DFT results

Y2Co3AlGe4 in P-4m2, neutral germanium antisite on the cobalt site (GeCo) (5-fold site), 30-atom cell | PBEsol | mean outward NN displacement Δr around the defect 0.155 angstrom | largest atomic shift in the host crystal 0.565 angstrom
Tl2RuCl2Br4(110) slab in C2/m, 11.3 Å film | PBEsol | net spin moment 0.22 μB/atom
Mg2Sc3Ni2(110) slab in Cmmm, 10.8 Å film | vdW-DF-cx | net spin moment 0.00 μB/atom
Y3NbRu4(110) slab in P4/mmm, 11.6 Å film | HSE06 | calculated band gap 0.00 eV
In2GaP3 in Pmm2, substitutional germanium on the phosphorus site (GeP) (site 4 of 4), 1 in 12 | DSH | calculated HOMO-LUMO gap 0.000 eV
alpha-KB3H8, substitutional aluminum on the boron site (AlB) (4-fold site), 1 in 12 | HSE06 | a-axis length 5.285 angstrom | b-axis length 8.026 angstrom | cell parameter along the c axis 6.192 angstrom | ⟨d⟩ from the doped site to its 2 NNs 1.589 angstrom | change in cell volume per atom 6.344 %
Mg2CdSe3 in Cc, substitutional arsenic on the selenium site (AsSe) (site 2 of 3), 1 in 18 | r²SCAN | calculated largest eigenvalue gap in the neighborhood of the Fermi level 1.480 eV | calculated HOMO-LUMO gap 0.527 eV
TaWS3Se in Cm, 2D sheet, 1 layer | vdW-DF-cx | mean density of states in a window of roughly ±0.2 eV centred on EF 0.482 states/eV per atom
lithium niobite (LiNbO2), substitutional cadmium on the niobium site (CdNb), 1 in 8 | MACE-MPA-0 (machine-learned potential) | ΔE_sub 3.86 eV
Pt4PdS8 in R-3m, neutral platinum vacancy (VPt) (site 2 of 2), 26-atom cell, from the pure elements | PBEsol | E_f 1.24 eV
rutile-type IrO2 | r²SCAN | a-axis length 4.507 angstrom | cell parameter along the c axis 3.178 angstrom | ρ 11.54 g/cm^3 | ⟨dNN⟩ 1.968 angstrom | average nearest-neighbor distance around Ir (CN = 6) 1.991 angstrom [measured: a = 4.517, c = 3.159 Å (powder, from Ir-Ir distances fitted to Ir L3-edge EXAFS), density = 11.66 g/cm³ (tetragonal)]
YSc2Al3N6 in P-3m1, substitutional carbon on the nitrogen site (CN) (next to 6 Al), 1 in 24 | LDA (remark: doubtful: it includes the strain energy of another functional's geometry) | ΔE_sub 4.39 eV
Hf3ZrO8 in Amm2, neutral oxygen vacancy (VO) (site 5 of 6), 24-atom cell | HSE06 | calculated largest eigenvalue gap in the neighborhood of the Fermi level 3.431 eV | calculated HOMO-LUMO gap 2.251 eV
BaPtGa(100) slab in P4/nmm, 9.3 Å film | rev-vdW-DF2 | mean density of states in a window of roughly ±0.2 eV centred on EF 0.720 states/eV per atom
InMnTiS3 in Cmcm, neutral indium vacancy (VIn), 36-atom cell, from the pure elements | PBEsol (remark: not the ground state) | E_f 0.51 eV
Ga2PAs in P21/m | r²SCAN | formation energy -0.33 eV/atom